Calculated properties

* Hf7Cu10 (Cmce), (311) surface: r2SCAN surface energy 2.2 J m⁻²
* KBaCu2Sb2 (Pnnm), (121) surface: r²SCAN+rVV10 work function Φ 3.7 eV
* tetragonal Nb$_2$ReB$_2$ (P4/mbm, no. 127), (211) face: PBEsol surface energy 3.4 J m⁻²
* half-Heusler ZrPdGe, carriers: holes: PBEsol, with the gap widened to HSE06's electronic dielectric constant with a scissor shift to the HSE06 band gap 18.2, static relative permittivity ε$_r$ with the bandgap opened to match HSE06 21.8
* Ni4Be3Si2 (R-3m), (01-12) surface, no spin: PBEsol work function Φ 4.5 eV
* orthorhombic BaCoN (Pnma, no. 62): r2SCAN magnetic moment per atom 0.0 Bohr magnetons per atom
* Ti3Ru3AsP2 (Cm), (111) surface: r²SCAN+rVV10 surface energy 2.1 J m⁻²
* Hg3Zn4Se7 (P63), temperature: 900, bands: hse06, carriers: electrons, doping: 19: derived from AMSET without the carriers' screening of phonons (r²SCAN's bands fitted to HSE06's, with spin-orbit coupling), and from the phonons' Boltzmann equation (r²SCAN) maximum n-type thermoelectric figure of merit at 900 K (κ$_L$ scaled from 300 K) 0.77
* cubic Ra$_8$Hg$_4$Sn$_3$Bi (Pm-3m, no. 221): r2SCAN density 8.02 g/cm3, energy above the lowest-energy combination of other phases 14 meV atom⁻¹, cohesive energy (E$_{coh}$) 2.28 eV atom⁻¹, total density of states (TDOS) at E$_F$ 0.45 per eV per atom
* NbVO2 (R-3m): r2SCAN magnetic moment per atom 0.1 Bohr magnetons per atom
* orthorhombic BPH$_4$ (Amm2, no. 38): r²SCAN+rVV10 compression modulus 19 GPa
* GeSi7C8 (P-4m2): r2SCAN compression modulus 223 GPa
* orthorhombic MgBe$_2$Cl$_6$ (Pna2$_1$, no. 33): HSE06 computed band-gap energy 6.7 eV
* tetragonal Y$_2$ScAlO (P4/mmm, no. 123): r2SCAN formation enthalpy -1.5 eV atom⁻¹
* monoclinic Na$_3$YBr$_6$ (sodium yttrium bromide) (P2$_1$/c, no. 14), temperature: 300: Boltzmann equation in r²SCAN mean phonon Γ/ω at room temperature (r2SCAN BTE) 29.90 %
* rhombohedral K$_2$Cd$_{17}$ (R-3m, no. 166): PBEsol mean atomic volume 23 Å^3/atom
* Na2NiTiO4 (P2/m): r2SCAN density 4.33 g/cm3, energy above the lowest-energy combination of other phases 17 meV atom⁻¹, cohesive energy (E$_{coh}$) 5.13 eV atom⁻¹; vs measured: Na2NiTiO4 (NaFeO2 type, R-3m): density 4.29 g/cm³ (X-ray density)
* hexagonal Si$_2$BO$_4$N (P6$_3$/m, no. 176): r²SCAN+rVV10 mean atomic volume 17 Å^3/atom
* LaAsSe (Pnma), temperature: 600, bands: hse06, carriers: holes, doping: 19: AMSET without the carriers' screening of phonons (r²SCAN's bands fitted to HSE06's, with spin-orbit coupling) AMSET-calculated hole mobility μ$_h$ at 600 K 2 cm2/V·s, second-best-axis μ$_p$ at 600 K computed with AMSET 2 cm2/V·s, POP share of the total hole scattering rate at 600 K (pure crystal) 83 %, hole POP scattering rate at 600 K (undoped crystal) 289.0 per ps, AMSET-calculated mobility at 600 K for a hole concentration of 10¹⁹ cm⁻³ 2 cm2/V·s, p-type conductivity at p = 10¹⁹ cm⁻³ and 600 K (AMSET) 3 S/cm
* orthorhombic AlSi$_3$C$_3$N (Pmn2$_1$, no. 31): HSE06 formation enthalpy -0.6 eV atom⁻¹
* hexagonal Ir$_2$Si$_3$ (P6$_3$/mmc, no. 194): r²SCAN, from the Fermi surface directionally averaged Drude plasma energy 5.86 eV
* 2H-LiTaSe$_2$ (P6$_3$/mmc, no. 194): r²SCAN+rVV10 magnetic moment per atom 0.0 Bohr magnetons per atom
* ScZr2N3F2 (Cmcm): r2SCAN compression modulus 131 GPa
* monoclinic MgWO$_4$ (magnesium tungstate) (C2, no. 5): r²SCANh computed E$_g$ (direct) 4.66 eV, computed electronic band gap E$_g$ with SOC included 4.17 eV, density 5.97 g/cm3, energy above the lowest-energy combination of other phases 36 meV atom⁻¹; vs measured: MgWO4 (P2/c): band gap 4.95 eV (77 K, excitation threshold of thermally stimulated luminescence), density 6.89 g/cm³; MgWO4 (wolframite, P2/c): band gap 4.06 eV (direct, optical absorption)